First-principles data

When Li2TiMoO6 (space group R3) is calculated with r²SCANh, the energy of formation is -2.57 eV/atom.
When In8Pt4Mg3 (space group Pm-3m, #221) is calculated with r²SCAN+rVV10, the volume is 19.2 Å³/atom.
We ran HSE on LaSiBO5 (space group P31, #144) and found that its calculated band gap is 7.18 eV.
We ran r²SCAN+rVV10 on hexagonal TaSi2 and found that its bulk modulus is 199 GPa. Experimentally, it has a bulk modulus of 192.5 GPa (295 K, resonant ultrasound spectroscopy).
When ZrBeO3 (space group R-3c, #167) is calculated with r²SCAN, the energy of formation is -3.29 eV/atom.
When delafossite AlCuO2 (space group R-3m, #166) (element: Cu) is calculated with r²SCAN, harmonic, the root-mean-square displacement of Cu along one axis at 298 K by r2SCAN is 0.086 Å.
We ran r²SCAN+rVV10 on LiGa2SnSb (space group R3m) and found that its density is 5.33 g/cm³, its energy above competing phases is 16 meV/atom, its cohesive energy is 3.04 eV/atom and its states at Fermi level is 0.03 per eV per atom.
We ran r²SCAN+rVV10 on CsTaB2O6 (space group Pmn21) and found that its shear modulus is 29 GPa and its Young's modulus is 76 GPa.
When anatase HfO2 (space group I41/amd) is calculated with r²SCAN, quasi-harmonic to first order, the mean linear thermal expansion at 300 K by r2SCAN is 1.7 10⁻⁶/K, the mean linear thermal expansion from 300 to 1000 K by r2SCAN is 2.7 10⁻⁶/K, the mean Grüneisen parameter at 300 K by r2SCAN is 0.44 and the thermal pressure coefficient at 300 K by r2SCAN is 0.99 MPa/K. Experimentally, HfO2 (monoclinic, P21/c) has a linear thermal expansion coefficient of 6.5 10⁻⁶/K (273 to 673 K).
We ran r²SCAN's bands fitted to HSE06's (with spin-orbit coupling) on Sn3Te2Se (space group Pnma, #62) (temperature: 900, bands: hse06, carriers: electrons, doping: 19) and found that its band gap of the bands used, in HSE06 with spin-orbit coupling is 0.39 eV.
When WTiCu4Na2Te8 (space group I-4m2, #119) is calculated with r²SCAN, the density is 4.88 g/cm³, the energy above competing phases is 36 meV/atom and the cohesive energy is 3.45 eV/atom.
When Tb4CO3 (space group P2/c, #13) is calculated with r²SCAN (remark: 4f moments left out), the net moment is 0.00 μB/atom.
When V3AlO6F2 (space group C2/m, #12) is calculated with r²SCAN+U, the density is 4.14 g/cm³ and the energy above competing phases is 11 meV/atom.
We ran r²SCAN on Pt5Ge2 (space group C2/c, #15) and found that its phonon-limited resistivity at 300 K along the best direction is 31.28 μΩ cm.
We ran r²SCAN on AlGaIn2P4(110) surface (space group I-42m, #121) and found that its surface energy is 0.82 J/m2.
We ran r²SCAN on TcMo2V (space group Fm-3m, #225) (remark: the magnetic order is undecided) and found that its net moment is 0.01 μB/atom.